β-PbO in Pbcm, started as Pbcm; optB88-vdW; theoretical band gap Eg 1.9 eV [lab value: band gap = 2.7 eV (at an unstated temperature)]
SnBaO2 in P4mm; PBE; theoretical band gap Eg 1.1 eV
ordered SrHf0.5Zr0.5O3 in Pmm2, at p = 12 GPa; PBEsol (remark: doubtful); hole conductivity effective mass (directional harmonic mean) 1.239 m₀
BiAlSc2O6 in R3, 88% unlike-species pairs, R3 ordering; PBEsol; volume per atom 12 A^3/atom
HfVTi2O8 in Cmmm, -1.6% uniaxial strain along [100]; PBEsol (remark: doubtful); electronic DOS in a window of about ±0.4 eV centered on the Fermi energy 0.275 states/eV per atom; spin polarisation of the electronic states near the Fermi level 90.94 %
AlBN2 in P-6m2, at p = 1.5 GPa; GW (G0W0@PBE); theoretical Eg^dir 3.493 eV
ordered Ta0.5Nb0.5Ru in P4/mmm; PET-OMAD-S (machine-learned potential); E_form -0.3 eV/atom
Al3P2As in I-4m2; WC; elastic stiffness coefficient c13 62.53 GPa; elastic stiffness coefficient c33 120.8 GPa; elastic stiffness coefficient c44 56.41 GPa; νH 0.275; empirical Vickers hardness estimate 6.573 GPa; vL (polycrystal) 7.035 km s⁻¹